PbGe3Si2N8 (Pm), -3.6% uniaxial strain along [010] / PW91 / computed band gap: 1.1 eV
Mg2SSe (P3m1) / revPBE+D3(BJ) / volume: 24 Å³/atom
Nb4C2PS (P-6m2), +2.4% biaxial strain in the (0001) plane / LDA / density of states within about 0.2 eV of the Fermi level: 0.387 states/eV per atom
NiSnO3 (R-3) / r2SCAN / largest spin moment on one atom: 1.681 μB
HfSnO4 (Cmmm), +0.8% biaxial strain in the (100) plane / LDA / computed band gap: 2.4 eV
purple gold (AuAl2) / PBE+D3(BJ) / density of states within about 0.2 eV of the Fermi level: 0.300 states/eV per atom / mean Fermi velocity: 10.98 10⁵ m/s
AuAlGa (F-43m) / LDA / formation energy: -0.4 eV/atom
Hf2Zr5N7 (R-3m), -2.25% biaxial strain in the (0001) plane / PBE / volume: 12 Å³/atom
Hf2TeSeS2, freestanding sheet / HSE06@PBE / computed smallest direct gap: 1.532 eV
Sr6Ru2ZnO12 (C2/m), +0.75% biaxial strain in the (001) plane / PET-OMat-S (machine-learned potential) / energy relative to the unstrained cell: 0.694 meV/atom / mean in-plane stress, positive in tension: 1.047 GPa
dhcp Al (P6_3/mmc) / r2SCAN+rVV10 / density of states within about 0.2 eV of the Fermi level: 0.360 states/eV per atom / energy relative to the fcc structure: 16.34 meV/atom
Ni7SnO12 (R-3) / r2SCAN / net magnetic moment: 0.4 μB/atom
Li4SiGeO6 (Cm), -1.2% uniaxial strain along [001] / PET-OMat-S (machine-learned potential) / volume: 10 Å³/atom
CsPbI3 (Pm-3m), on the lattice of CsPbBr3 / vdW-DF2 / bulk modulus: 37 GPa; vs measured: unstrained CsPbI3 (orthorhombic Pnma): bulk modulus 27.7 GPa (298 K, synchrotron XRD)
NaVO2 (C2/m), on the lattice of NaCrO2 / AM05 / computed band gap: 0.0 eV
2H delafossite CuGaO2, -1% biaxial strain in the (0001) plane / PBE / energy relative to the unstrained cell: 2.112 meV/atom / mean in-plane stress, positive in tension: -2.730 GPa
Cd2Zn6S7Se (P3m1) / PBEsol / computed band gap: 1.3 eV
InTe (P6_3/mmc) / PBEsol+D3(BJ) / lowest optical phonon at the zone centre (negative if imaginary): 26.26 cm⁻¹
cubic BaZrO3, on the lattice of SrZrO3 / PBEsol / mean distance to the nearest neighbour: 2.238 Å / mean distance from the Ba site to its 12 nearest neighbours: 2.923 Å
ScAl2N3 (P6_3mc), +1.12% shear strain between [1-100] and [11-20] / PBEsol (remark: without LO-TO splitting) / highest zone-center phonon frequency: 809 cm-1
Zr5CN4 (C2/m), +1.6% biaxial strain in the (100) plane / PET-OMat-S (machine-learned potential) / volume: 13 Å³/atom
2H-WSe2 (P6_3/mmc), -3.6% biaxial strain in the (0001) plane / PBE+D3(BJ) / volume: 19 Å³/atom; vs measured: unstrained WSe2 (P63/mmc): volume 20.15 Å³/atom (diffraction)
NaInO2 (R-3m), +2% uniaxial strain along [11-20], other dimensions held / revPBE+D3(BJ) (remark: doubtful) / hole mass (harmonic mean over directions): 1.751 m_e
CdIn2SiO6 (P4/mmm), at 4 GPa / PBE / lattice constant a: 3.907 Å / lattice constant c: 7.797 Å / density: 6.505 g/cm³ / mean distance to the nearest neighbour: 2.014 Å / shortest distance from O to its first shell of neighbours: 1.662 Å / longest distance from O to its first shell of neighbours: 1.953 Å
Sn2SSe3 (P3m1), +2% biaxial strain in the (0001) plane, other dimensions held / LDA / energy relative to the unstrained cell: 8.659 meV/atom / mean in-plane stress, positive in tension: 2.739 GPa
B2 TiPt (Pm-3m) / r2SCAN / density of states within about 0.2 eV of the Fermi level: 1.314 states/eV per atom / mean Fermi velocity: 4.055 10⁵ m/s
SnSi5 (I-4m2) / LAK / computed band gap: 0.8 eV
SnGe2SiO8 (C2/m), +1.5% biaxial strain in the (001) plane / LDA / mean electron effective mass: 0.27 m_e
HfZrVN3 (Imm2) / PBEsol / density of states within about 0.2 eV of the Fermi level: 0.471 states/eV per atom / spin polarisation near the Fermi level: 19.77 % / largest spin moment on one atom: 1.110 μB
Na2S (P6_3/mmc), at 4 GPa / PBE / lattice constant a: 4.561 Å / lattice constant c: 6.149 Å / density: 2.340 g/cm³ / mean distance to the nearest neighbour: 2.772 Å / shortest distance from S to its first shell of neighbours: 2.633 Å / longest distance from S to its first shell of neighbours: 2.633 Å; vs measured: Na2S (Fm-3m) at ambient pressure: density 1.86 g/cm³ (printed as specific gravity)
Pt2AlO4 (Fd-3m) / PBE / volume: 12 Å³/atom
BaVO2S (Pmm2) / PBE / net magnetic moment: 0.2 μB/atom